Calculations on delta′-Ti2N (space group I4_1/amd) with GFN1-xTB (tight binding) yield a mean atomic volume of 12.2 Å^3/atom. Experiment gives Ti2N (I41/amd) a volume of 12.58 Å³/atom (diffraction).